Task: estimate the r2SCAN meta-GGA result for Y5Ta2O12 (C2/m, monoclinic).
Answer: average volume per atom 13.4 Å3/atom

Task: estimate the PET-MAD-S 1.6 (machine-learned potential) result for Mg4RhAg3 (P4/mmm, tetragonal).
Answer: average volume per atom 17.0 Å3/atom

Q: What does DFT (PBEsol) give for ZrPd6In (P4/mmm, tetragonal)?
A: The average volume per atom is 15.6 Å3/atom.

Q: What does Stillinger-Weber (force field) give for Zn3Cd5S8 (Cm, monoclinic)?
A: The average volume per atom is 22.8 Å3/atom.

Task: estimate the HSE06 hybrid DFT result for BaLaS2F (P4/nmm).
Answer: average volume per atom 26.1 Å3/atom

Q: What does HISS give for KLi2AgI4 (Aem2, orthorhombic)?
A: The average volume per atom is 38.9 Å3/atom.

Task: estimate the HSE06 hybrid DFT result for BaSrRhH5 (Imm2, orthorhombic).
Answer: average volume per atom 15.0 Å3/atom

Task: estimate the r2SCAN+SOC result for SiGe (Pmma, orthorhombic).
Answer: average volume per atom 21.4 Å3/atom

Task: estimate the PET-OMat-S (machine-learned potential) result for Ni5SnAs2 (Immm, orthorhombic).
Answer: average volume per atom 13.8 Å3/atom

Task: estimate the MEAM (force field) result for MnFeCo20Ni2 (Amm2, orthorhombic).
Answer: average volume per atom 11.1 Å3/atom

Q: What does vdW-DF-C09 give for CdSiPAs (I2_12_12_1, orthorhombic)?
A: The average volume per atom is 22.8 Å3/atom.

Task: estimate the MS-PBEl result for HfTi3Ge2 (Fmm2).
Answer: average volume per atom 16.9 Å3/atom

Q: What does DFT (PBEsol) give for Pd6InSn (P-6m2, hexagonal)?
A: The average volume per atom is 15.7 Å3/atom.

Q: What does MACE-MPA-0 (machine-learned potential) give for MoPd4 (R-3m, rhombohedral)?
A: The average volume per atom is 15.4 Å3/atom.

Q: What does SevenNet-0 (machine-learned potential) give for URuB4 (Cmmm, orthorhombic)?
A: The average volume per atom is 10.2 Å3/atom.

Q: What does r2SCAN meta-GGA give for Zr4N4TeSe (C2/m)?
A: The average volume per atom is 16.1 Å3/atom.

Task: estimate the r2SCAN meta-GGA result for NaScAsPO7 (P1, triclinic).
Answer: average volume per atom 12.4 Å3/atom

Q: What does MACE-MPA-0 (machine-learned potential) give for RbFeMo2O8 (rubidium iron molybdate) (P-3, trigonal) (remark: not the ground state)?
A: The average volume per atom is 19.4 Å3/atom.

Q: What does HSE06 hybrid DFT give for YGaSe2 (R3m, rhombohedral)?
A: The average volume per atom is 26.6 Å3/atom.

Q: What does r2SCAN meta-GGA give for ScAlTa2O8 (Cmmm)?
A: The average volume per atom is 11.1 Å3/atom.

Q: What does BEEF-vdW give for Ga2Sn4BiAs (I-4)?
A: The average volume per atom is 33.8 Å3/atom.

Task: estimate the PET-OMAD-S (machine-learned potential) result for Cu2STe (I-42d, tetragonal).
Answer: average volume per atom 20.3 Å3/atom

Q: What does DFT (PBEsol) give for La2Ni3PtGe4 (P-4m2)?
A: The average volume per atom is 17.1 Å3/atom.

Q: What does CHGNet 0.3.0 (machine-learned potential) give for ZnO (zinc(II) oxide)?
A: The average volume per atom is 12.4 Å3/atom.
Experimentally, it has a volume of 11.90 Å³/atom (298 K, diffraction).

Task: estimate the PET-OMat-S (machine-learned potential) result for CaNiPN (P4/nmm, tetragonal).
Answer: average volume per atom 13.7 Å3/atom

Q: What does DFT (PBEsol) give for Ag2Au2Sn (Cm, monoclinic)?
A: The average volume per atom is 17.9 Å3/atom.

Task: estimate the MEAM (force field) result for FePt2 (I4/mmm, tetragonal).
Answer: average volume per atom 14.0 Å3/atom

Q: What does DFT (PBEsol) give for Ca4Ir4Ga2SiGe (I4mm)?
A: The average volume per atom is 20.1 Å3/atom.

Q: What does HSE06 hybrid DFT give for SbAsP6 (R3, rhombohedral)?
A: The average volume per atom is 21.6 Å3/atom.

Q: What does r2SCAN meta-GGA give for PdNi2Sn4 (C2/m)?
A: The average volume per atom is 18.7 Å3/atom.

Q: What does DFT (PBEsol) give for MgBeGe2P4 (C2, monoclinic)?
A: The average volume per atom is 19.5 Å3/atom.

Task: estimate the DFT-LDA result for Zr3Ti3CoSe2 (P-62m, hexagonal).
Answer: average volume per atom 16.4 Å3/atom